Calculated properties

formula & space group & system & method & remark & calculated E_g [eV] & measured \\
\hline
tetragonal Na2MnSnTe4 & P-4 & - & LDA & doubtful: the gap is so narrow that the bands may be crossed or inverted & 0.12 & - \\
InSc2Ni & P4/mmm & - & revTPSS & - & 0.00 & - \\
trigonal Ag2CeN2 & P-3m1 & - & TM & - & 0.00 & - \\
orthorhombic Cu2GeS3 & Imm2 & at p = 5 GPa & HSE06 & - & 0.77 & Cu2GeS3 (Cc) at ambient pressure: band gap = 1.59 eV (exciton photoluminescence) \\